Computed values

compound & symmetry & lab value & method & formation energy from the elements [eV per atom] \\
\hline
alpha-NiS & P6_3/mmc & formation enthalpy = -92.8 kJ/mol (NiAs type, 298 K) & vdW-DF3-opt2 & -0.37 \\
orthorhombic LiBH4 & - & formation enthalpy = -190.8 kJ/mol, or -0.3296 eV/atom (298 K) & r²SCAN+rVV10 & -0.38 \\
pyrochlore Ta2Sn2O7 & - & - & r²SCAN0 & -2.33 \\
SnZnCu2Se4 & I-42m & SnZnCu2Se4 (I-4): formation enthalpy = -392 kJ/mol (calorimetry of direct synthesis from the elements) & PBE0 & -0.53 \\
NdB4 & P4/mbm & formation enthalpy = -266 kJ/mol (give or take 0.016, at 298 K) & r²SCANh & -0.64 \\
α-WC & - & formation enthalpy = -9.67 kcal/mol (α, 298.15 K) & vdW-DF2 & 0.01 \\
Ba2BiInS5 & Cmc21 & - & r²SCAN+rVV10 & -1.52 \\
L21 SnTiNi2 & - & formation enthalpy = -187 kJ/mol, or -0.485 eV/atom (298 K, direct reaction calorimetry) & HSE06+D3 & -0.62 \\
alpha-InCl & P2_13 & formation enthalpy = -44.5 kcal/mol (298 K) & rVV10 & -1.04 \\
hexagonal Ce2O3 & - & formation enthalpy = -1820 kJ/mol (La2O3 type, 298 K) & PBEsol & -3.31 \\
SbSBr & Pnma & - & r²SCAN+D3 & -0.52 \\
C14 Fe2Sc & - & - & r²SCAN+D3 & -0.16 \\